With GGA-PBEsol, we obtain for rock salt caesium fluoride (+1% (001) biaxial strain) a volume per atom of 27 Å³/atom. In experiments on unstrained CsF (Fm-3m), the volume is 27.11 Å³/atom (diffraction). With MACE-MPA-0 (machine-learned potential), we obtain for orthorhombic N5Ta3W2 [No. 38] an E_f of -0.7 eV atom⁻¹. Calculations on SmNd [P63/mmc] with GGA-PBEsol yield a magnetic moment per atom of 5.3 Bohr magnetons per atom. Calculations on rhombohedral bismuth monophosphide (BiP) [No. 160] with GGA-PBEsol yield a volume per atom of 25 Å³/atom. With SevenNet-0+D3(BJ) (machine-learned potential), we obtain for 3R-indium(II) selenide (-1% uniaxial deformation along [0001]) an E(ε) − E(0) of 0.195 meV/atom and a uniaxial stress (tension positive) of -0.248 GPa. Calculations on hexagonal GaLuO3 [No. 194] (-0.8% (11-20) biaxial strain) with PET-MAD-S 1.6 (machine-learned potential) yield a volume per atom of 12 Å³/atom. With CHGNet 0.3.0 (machine-learned potential), we obtain for tetragonal Al2BiLaO6 [No. 121] (+1.5% (001) biaxial strain, out-of-plane dimension fixed) an E(ε) − E(0) of 5.605 meV/atom and an average of the two in-plane principal stresses (tension taken as positive) of 5.221 GPa. Calculations on Sc4AlN5 [Immm] with GGA-PBEsol yield a d_max from N to its first coordination shell of 2.244 Å. Calculations on rhombohedral triniobium octabromide (Nb3Br8) [No. 166] (-1% (0001) biaxial strain) with PBE+D3(BJ) yield a lattice constant a of 6.984 Å, a c-axis lattice parameter of 38.73 Å, a D_calc of 5.590 g/cm^3, an average nearest-neighbor distance of 2.613 Å, a distance from niobium to the closest atom in its first coordination shell of 2.562 Å and a d_max from Nb to its first coordination shell of 2.847 Å. When unstrained Nb3Br8 (R-3m) is measured, a = 7.08, c = 38.975 Å (diffraction). When unstrained Nb3Br8 (β, R-3m) is measured, the density is 5.404 g/cm³ (X-ray density). Calculations on cubic AuLi2Sb [No. 216] (+0.8% uniaxial deformation along [111]) with GGA-PBEsol yield a volume per atom of 17 Å³/atom. In the lab, unstrained AuLi2Sb (F-43m) shows a volume of 16.71 Å³/atom (diffraction). Calculations on Pb7SiC8 [P3m1] with optB88-vdW yield an E_f of 1.4 eV atom⁻¹. With GGA-PBE, we obtain for 6H-carborundum (initial structure: P63mc) a total-energy difference E − E_P3m1 of -0.12 meV/atom. Calculations on rhombohedral AsGaInP [No. 160] (-0.5% (0001) biaxial strain) with PET-OMat-S (machine-learned potential) yield an E(ε) − E(0) of 0.452 meV/atom and an average of the two in-plane principal stresses (tension taken as positive) of -0.595 GPa. With r²SCAN, we obtain for monoclinic Al5As6In2P [No. 8] (+3.6% [100]/[010] shear strain) an average electron effective mass of 0.35 m₀. With GGA-PBEsol, we obtain for In4Ga3As7 [R3m] (-3% biaxial strain in the (0001) plane) an E(ε) − E(0) of 18.87 meV/atom and an average of the two in-plane principal stresses (tension taken as positive) of -4.099 GPa. With PBE+D3(BJ), we obtain for VReS4 [P-3m1] (+0.5% biaxial strain in the (0001) plane) an ε_zz (z normal to the (0001) plane) of -0.285 %.